First-principles data

* Cd3PbS3Se (P3m1), on the lattice of Cd3HgS3Se: DFT-HSE06 computed smallest valence-to-conduction band gap at the same k-point 2.424 eV
* sinoite (disilicon dinitride oxide), -3% biaxial strain in the (010) plane: PBE0@PBE computed smallest valence-to-conduction band gap at the same k-point 7.788 eV
* alpha-quartz SiO2 (P3221), -2.4% biaxial strain in the (0001) plane: DFT (LDA) computed smallest valence-to-conduction band gap at the same k-point 5.875 eV [observed: unstrained SiO2 (P42/mnm): optical gap 8.75 eV (single crystal, 290 K, optical absorption threshold)]
* ScSbSeTe2, freestanding sheet, +1.2% biaxial strain in its plane: DFT-HSE06 computed smallest valence-to-conduction band gap at the same k-point 1.393 eV
* Cs2LiScCl6 (cesium lithium scandium chloride) (Fm-3m), at 4 GPa: PBE0 computed smallest valence-to-conduction band gap at the same k-point 6.179 eV
* titanium orthosilicate (Pmma): DFT-PBE computed smallest valence-to-conduction band gap at the same k-point 3.332 eV
* ordered Cd0.75Zn0.25Se (P3m1): DFT-PBEsol computed smallest valence-to-conduction band gap at the same k-point 0.553 eV
* germanium diselenide, freestanding sheet, +0.8% biaxial strain in its plane: DFT-HSE06 computed smallest valence-to-conduction band gap at the same k-point 1.134 eV